Computed values

crystal  symmetry  case  expt.  theory  remark  result
delafossite ScCuO2  R-3m, no. 166  point defect Lu_Sc, 1 out of 7  -  r2SCAN+D3(BJ)  -  substitutional energy 0.23 eV
BaNi3Zn2  P6/mmm, no. 191  neutral point defect Ne_i, cell size N_atoms = 36  -  r²SCAN  -  average DOS within approximately ±0.4 eV of the Fermi level 0.465 states/eV per atom
Sc2In3GaN6  C2/m, no. 12  neutral point defect Ga_Sc, 36-atom cell, μi = μi(pure element)  -  HSE  doubtful: it includes the strain energy of another functional's geometry  formation energy 4.06 eV
FePt2Ni8  C2/m  -  -  r²SCAN  -  formation energy from the elements -0.09 eV per atom
Zr3Sn (111)  Pm-3m, no. 221  slab thickness = 15.3 Å  -  PET-OMAD-S (machine-learned potential)  -  surface energy σ 1.49 J/m^2
ordered Ag2Si0.5Ge0.5SeTe2  Cm, no. 8  -  -  GGA-PBEsol  -  Ag2GeSeTe2–Ag2SiSeTe2 mixing energy (Cmc21 endmembers as reference) -1.154 meV atom⁻¹
Ti2ZnAl  P4/mmm  neutral Ti-on-Zn antisite, 32-atom cell  -  GGA-PBEsol  -  average DOS within approximately ±0.4 eV of the Fermi level 0.974 states/eV per atom
columbite titanium(IV) oxide  -  -  TiO2 (Pbcn): optical gap 3.18 eV (nanostructure, roughly, taken as an indirect gap, at an unstated temperature, by EELS and diffuse reflectance, on a nanocrystalline powder)  HSE12  -  theoretical largest spacing between adjacent energy levels near the Fermi level 4.766 eV; theoretical E_gap (HOMO-LUMO) 4.766 eV
Co7Ga3 (100)  C2/m, no. 12  slab thickness = 11.3 Å  -  HSE  doubtful: the cells may differ in a second way, such as a distortion that only some of them made, so their differences needn't come from the stated change  net magnetization 1.23 μB/atom
BaMgCu2 (11-20)  R-3m, no. 166  slab thickness = 9.0 Å  -  HSE12s  -  theoretical energy band gap 0.00 eV
brownmillerite-type C2A  -  point defect Ta_Al (4-fold site), 1 out of 8  -  HSE  -  theoretical E_gap (HOMO-LUMO) 2.627 eV
manganese disilicide  I4/mmm, no. 139  -  -  DFT-LDA  -  net magnetization 0.29 μB/atom
wulfenite (PbMoO4)  I41/a  -  formation enthalpy -1052 kJ/mol (solution calorimetry)  mBEEF  -  formation energy from the elements -2.03 eV per atom
LaScPd6  P4/mmm, no. 123  -  -  optB88-vdW  -  average DOS within approximately ±0.4 eV of the Fermi level 0.489 states/eV per atom
Mo2CoRh3Cu2  C222, no. 21  -  -  r²SCAN  -  bulk modulus B0 261 GPa
CoBiAsO5  P-1  neutral O vacancy (site 1 of 5), 32-atom cell  -  PBEsol+DMFT  -  maximum long-time d-shell magnetic moment in the paramagnetic phase 2.878 μ_B; largest instantaneous d-shell moment m_inst 2.901 μ_B
cubic titanium trialuminide (111)  -  slab thickness = 4.6 Å  -  MS-PBEl  -  average DOS within approximately ±0.2 eV of the Fermi level 0.556 states/eV per atom
Ba3NiRu2Ir3Sb2As4  P1  -  -  PET-OMat-S (machine-learned potential)  -  G_Hill 29.59 GPa; modulus of elasticity (Hill average) 77.50 GPa; max. Γ phonon freq. (computed cell) 250.4 1/cm; Ba3NiRu2Ir3As6–Ba3NiRu2Ir3Sb6 mixing energy (F222 endmembers as reference) 11.24 meV atom⁻¹; Poisson's ratio νH in the Hill approximation 0.310; longitudinal sound speed in the polycrystalline material 3.523 km/s
La2FeCoO6  R-3  (11-20) surface, 8.2 Å film  -  AM05  -  net magnetization 0.59 μB/atom
BaTiS4  C2/c, no. 15  point defect Nb_Ti, 1 out of 8  -  r2SCAN0  -  theoretical largest spacing between adjacent energy levels near the Fermi level 2.306 eV; theoretical E_gap (HOMO-LUMO) 2.306 eV; total magnetic moment per cell 1 μ_B; largest local spin magnetic moment μ_spin 0.601 μ_B
orthorhombic strontium tin oxide (001)  Pnma, no. 62  slab thickness = 5.7 Å  -  MACE-MPA-0 (machine-learned potential)  doubtful  surface energy σ 0.97 J/m^2
Sr3CaPd4Cu2Ge6  Cm  -  -  rev-vdW-DF2  -  theoretical energy band gap 0.00 eV
Ca2AgSi3  Fmmm, no. 69  point defect Pt_Ag, 1 out of 4  -  rMS-RPBEl  doubtful: it includes the strain energy of another functional's geometry  substitutional energy -1.73 eV
ordered Sn0.8Ge0.2S0.8Se0.2  Cm, no. 8  -  -  HISS  doubtful: the k-points may have missed a band edge, or a crossing of bands  theoretical largest spacing between adjacent energy levels near the Fermi level 0.204 eV; theoretical E_gap (HOMO-LUMO) 0.204 eV